Simulation summary

Calculations on AgYZn4 [P6/mmm] with optPBE-vdW yield a formation energy of -0.27 eV per atom.
With r2SCAN meta-GGA, we obtain for Sr3VO4 [P2/c] a mean electron effective mass of 0.92 electron masses.
With r2SCAN meta-GGA, we obtain for Rb3NbSeTe3 [R3m] a lattice constant a of 12.62 Å, a lattice constant c of 7.332 Å, a density of 3.996 g/cm³, a mean distance to the nearest neighbour of 2.851 Å, a shortest distance from Se to its first shell of neighbours of 2.371 Å and a longest distance from Se to its first shell of neighbours of 2.371 Å.
With DFT-LDA, we obtain for ZnPb3Te4 [R3m] a hole mass (harmonic mean over directions) of 0.429 m_e.
Calculations on La2Pt2Cd [C2/m] with DFT-LDA yield a calculated band gap of 0.00 eV.
Calculations on MgCdSSe [R3m] with r2SCAN meta-GGA yield a volume of 25.7 Å³ per atom.
With G0W0+BSE, we obtain for OCl2 [I41/amd] a binding energy of the lowest direct exciton of 1.836 eV.
With r2SCAN meta-GGA, we obtain for BaO [P63/mmc] (remark: without LO-TO splitting) a highest zone-center phonon frequency of 253 cm⁻¹. In the lab, BaO (Fm-3m) shows a highest zone-centre phonon of 146 cm⁻¹ (infrared TO mode).
With EAM (force field), we obtain for Zr3TiAg2Cu2 [I4mm] a volume of 18.0 Å³ per atom.
Calculations on Ca6Se3O2 [C2/m] (+0.5% biaxial strain in the (001) plane) with r2SCAN meta-GGA yield a calculated band gap of 0.27 eV.
With DFT (PBEsol), we obtain for wurtzite-derived Mg2PN3 (-1% biaxial strain in the (100) plane) a calculated band gap of 3.68 eV. Experiment gives unstrained Mg2PN3 (Cmc21) an optical gap of 5.0 eV (at an unstated temperature, by diffuse reflectance spectroscopy).
Calculations on Y2PtCuAl4 [Amm2] with r2SCAN meta-GGA yield a formation energy of -0.81 eV per atom.